According to r2SCAN+rVV10, a neutral Te vacancy in Tm6C3Te2 (C2/m) (Te-rich) has a formation energy of 3.56 eV.
According to r2SCAN meta-GGA, barium lutetium copper sulfide (BaLuCuS<sub>3</sub>) (Cmcm, orthorhombic) has a calculated band gap of 1.37 eV.
According to DFT (PBEsol), the (001) surface of ReGeSb (P4/nmm) has a surface energy of 0.74 J/m².
According to r2SCAN meta-GGA, PtAlSi (P4/nmm) has a volume of 16.3 Å³ per atom.
According to r2SCAN meta-GGA, manganese gallium nitride (Mn<sub>3</sub>GaN) (Pm-3m, cubic) has a volume of 12.7 Å³ per atom. When it is measured, the volume is 11.85 Å³/atom (diffraction).
According to r2SCAN meta-GGA, cadmium palladium oxide (Cd<sub>2</sub>PdO<sub>4</sub>) (P4<sub>1</sub>22, tetragonal) has a shear modulus of 32 GPa and a Young's modulus of 90 GPa.
At the r2SCAN meta-GGA level, inverse Heusler Fe2CoSi (F-43m) shows a shear modulus of 112 GPa and a Young's modulus of 287 GPa.
According to r2SCAN meta-GGA, DySe2 (P4/nmm) has a bulk modulus of 84 GPa.